Simulation summary

With r2SCAN+U+rVV10, we obtain for MnSeO4 (Pnma, no. 62) a volume of 13.3 Å³/atom. Experiment gives it a volume of 13.39 Å³/atom (diffraction).

With r2SCAN+rVV10, we obtain for Sc5Ga2Sb (I4/mcm) a volume of 21.3 Å³/atom.

With r²SCAN, we obtain for Cr2Co21B6 (Fm-3m) a volume of 9.7 Å³/atom.

Calculations on Co2RuSn3 (Pmma, no. 51) with r²SCAN yield a volume of 18.0 Å³/atom.

Calculations on full-Heusler Fe2VSi with r²SCAN yield a volume of 11.1 Å³/atom. As measured, it has a volume of 11.15 Å³/atom (diffraction).

With r2SCAN+rVV10, we obtain for KRuP (P4/nmm, no. 129) a volume of 27.1 Å³/atom.

Calculations on CaB2C6 (Fmm2, no. 42) with r²SCAN yield a volume of 11.4 Å³/atom.

Calculations on Na5TlF8 (Immm) with r2SCAN+rVV10 yield a volume of 14.5 Å³/atom.

With r²SCAN, we obtain for LaPt2B (P6222) a volume of 17.8 Å³/atom. Measurements on it find a volume of 17.38 Å³/atom (diffraction).

With r²SCAN, we obtain for La2Pt6Al (R-3m) a volume of 19.0 Å³/atom.

Calculations on SrZn4O5 (P63mc, no. 186) with r²SCAN yield a volume of 13.3 Å³/atom.

With r2SCAN+rVV10, we obtain for ScTa2O6 (P21/c) (no spin) a volume of 11.8 Å³/atom.